DFT results

Calculations on monoclinic PbGeAs₂O₈ (C2/m) with r2SCAN yield a mean atomic volume of 13.3 Å³/atom.
Calculations on rhombohedral Ba₂PdTe (R-3m) with r2SCAN yield a mean atomic volume of 39.3 Å³/atom.
With SG4, we obtain for orthorhombic molybdenum diphosphide (Cmc2₁) ((001) plane strained biaxially by +1.6%) a mean atomic volume of 14.5 Å³/atom.
Calculations on rhombohedral SrSnHf₂O₆ (R3) with r2SCAN yield a mean atomic volume of 15.7 Å³/atom.
Calculations on orthorhombic LaInHgS₃ (Cmcm) (-1% uniaxial strain parallel to [100]) with PET-OMAD-S+D3(BJ) (machine-learned potential) yield a mean atomic volume of 25.3 Å³/atom.
As measured, C32H34N2O2S2 (P-1) has a volume of 9.44 Å³/atom (173 K, diffraction). With HSE06+D3(BJ), we obtain for triclinic C₃₂H₃₄N₂O₂S₂ (P-1) (remark: doubtful: the cell isn't fully relaxed) a mean atomic volume of 9.1 Å³/atom.
Experiment gives SiO2 (Fd-3m) a volume of 15.04 Å³/atom (diffraction). Calculations on SiO2 (Fd-3m) with r2SCAN yield a mean atomic volume of 16.9 Å³/atom.
Calculations on orthorhombic Li₅Ir₆Al (Immm) with PET-OMat-S (machine-learned potential) yield a mean atomic volume of 12.4 Å³/atom.
Calculations on cubic NpIn₃ (Pm-3m) with r2SCAN yield a mean atomic volume of 24.8 Å³/atom.
Calculations on InGa6P3As4 (R3m) (+2% biaxial strain in the (0001) plane) with PBEsol yield a mean atomic volume of 23.0 Å³/atom.
With PET-OMat-S (machine-learned potential), we obtain for SnV2Te4 (C2/m) a mean atomic volume of 26.3 Å³/atom.
With r2SCAN, we obtain for CaIn2SiO6 (Cc) a mean atomic volume of 13.1 Å³/atom.